{"compound": "MoCo2NiAl2", "space_group": "No. 107", "method": "optPBE-vdW", "volume [Å³ per atom]": 12.3}
{"compound": "InAl2NP2", "space_group": "No. 119", "method": "PET-OMAD-S (machine-learned potential)", "volume [Å³ per atom]": 17.7}
{"compound": "MgSn4Se5", "space_group": "No. 166", "system": "-1% equibiaxial strain in (0001)", "method": "HSE", "volume [Å³ per atom]": 25.8}
{"compound": "barium disilicide", "space_group": "No. 191", "method": "r²SCAN", "volume [Å³ per atom]": 25.0, "experiment": "volume = 26.87 Å³/atom (diffraction)"}
{"compound": "zinc metasilicate", "space_group": "No. 72", "method": "SevenNet-0 (machine-learned potential)", "volume [Å³ per atom]": 14.4, "experiment": "ZnSiO3 (C2/c): volume = 11.05 Å³/atom (diffraction)"}
{"compound": "Cu2CdSnSe3Te", "space_group": "No. 8", "method": "HSE", "volume [Å³ per atom]": 26.2}
{"compound": "scheelite zirconium germanate", "method": "GGA-PBEsol", "volume [Å³ per atom]": 10.4, "experiment": "volume = 10.41 Å³/atom (diffraction)"}
{"compound": "Lu2SSe2", "space_group": "No. 71", "method": "PET-OMAD-S (machine-learned potential)", "volume [Å³ per atom]": 25.5}
{"compound": "LaZn4Pd", "space_group": "F-43m", "method": "LDA", "volume [Å³ per atom]": 16.4}
{"compound": "SrScInSnO6", "space_group": "No. 146", "method": "r²SCAN", "volume [Å³ per atom]": 13.3}
{"compound": "Cd2Hg5Te7", "space_group": "No. 160", "method": "r²SCAN", "volume [Å³ per atom]": 35.4}
{"compound": "1T-hafnium disulfide", "space_group": "No. 164", "system": "under uniaxial strain of +3.6% in the [1-100] direction", "method": "r2SCAN+rVV10", "volume [Å³ per atom]": 22.7}
{"compound": "Sn5S2Se2Te", "space_group": "No. 160", "method": "HSE", "volume [Å³ per atom]": 27.6}
{"compound": "NbRhCoNi3", "space_group": "No. 160", "method": "GGA-PBEsol", "remark": "not the ground state", "volume [Å³ per atom]": 11.8}
{"compound": "indium tantalate", "space_group": "No. 65", "method": "BLYP", "volume [Å³ per atom]": 13.2, "experiment": "InTaO4 (P2/c): volume = 11.98 Å³/atom (diffraction)"}
{"compound": "cubic YOF", "space_group": "F-43m", "method": "GGA-PBEsol", "volume [Å³ per atom]": 12.8, "experiment": "YOF (R-3m): volume = 13.10 Å³/atom (diffraction)"}